Calculations on FeAsO4 (P3121) with PBE yield a volume of 16.0 Å³/atom. When FeAsO4 (P21/c) is measured, the volume is 12.36 Å³/atom (diffraction).

With HSEsol, we obtain for BGGSe (P3) (NM calculation) a volume of 26.2 Å³/atom.

Calculations on Fe<sub>3</sub>Cr<sub>7</sub>O<sub>16</sub> (Pm) with r2SCAN+U yield a volume of 10.3 Å³/atom.

Calculations on Hf<sub>2</sub>WN<sub>2</sub> (I4/mmm) with r²SCAN yield a volume of 12.7 Å³/atom.

With PBE, we obtain for LaRhPtGa3 (P-6m2) a volume of 18.6 Å³/atom.

Calculations on HfZrI4 (P2/m) with PBE yield a volume of 35.2 Å³/atom.

Calculations on NdMnReO<sub>6</sub> (P312) with r2SCAN+U yield a volume of 13.4 Å³/atom.

Calculations on Rh<sub>3</sub>CdB (Pm-3m) with PBE yield a volume of 14.2 Å³/atom.

With r²SCAN, we obtain for Ta3Mn3SiB2 (P-62m) a volume of 11.7 Å³/atom.

With r²SCAN, we obtain for Co<sub>6</sub>H (C2/m) a volume of 9.7 Å³/atom.

Calculations on MnCuP (P4/nmm) with HSE06+D3 yield a volume of 13.5 Å³/atom.

Calculations on PaUTc<sub>2</sub> (Fm-3m) with r²SCAN yield a volume of 19.8 Å³/atom.

With PBE, we obtain for bismuth trioxide (P4<sub>2</sub>/nmc) a volume of 18.0 Å³/atom. Experiment gives Bi2O3 (P-421c) a volume of 16.91 Å³/atom (diffraction).

With r²SCAN, we obtain for MgHAsO4 (Pm) a volume of 8.6 Å³/atom.

Calculations on NaTl-type LiZn with PBE yield a volume of 14.6 Å³/atom. Experimentally, it has a volume of 15.14 Å³/atom (diffraction).

With r²SCAN, we obtain for KCrBr<sub>3</sub> (P2<sub>1</sub>/c) a volume of 29.2 Å³/atom.

With r²SCAN, we obtain for copper(II) metasilicate (Pmma) a volume of 11.7 Å³/atom. In the lab, CuSiO3 (R-3) shows a volume of 15.50 Å³/atom (diffraction).

Calculations on LaCo<sub>2</sub>B<sub>2</sub> (I4/mmm) with PBE yield a volume of 13.3 Å³/atom.

With r²SCAN, we obtain for Re<sub>2</sub>P (Pnma) a volume of 13.6 Å³/atom. When Re2P (Pnma) is measured, the volume is 13.62 Å³/atom (diffraction).

Calculations on Sr2MnAlO5 (Ima2) with r2SCAN+U yield a volume of 13.1 Å³/atom.

With r²SCAN, we obtain for Y<sub>2</sub>Rh<sub>3</sub>Sn<sub>5</sub> (Ibam) a volume of 21.6 Å³/atom. Experiment gives Y2Rh3Sn5 (Cmc21) a volume of 20.57 Å³/atom (diffraction).

With HSEsol, we obtain for Cs2AgBi (Cmcm) a volume of 42.5 Å³/atom.

With PBE, we obtain for Ag2FeO4 (Fddd) a volume of 14.1 Å³/atom.

With r2SCAN+rVV10, we obtain for Tl<sub>2</sub>BaPbTe<sub>4</sub> (I-42m) a volume of 34.5 Å³/atom.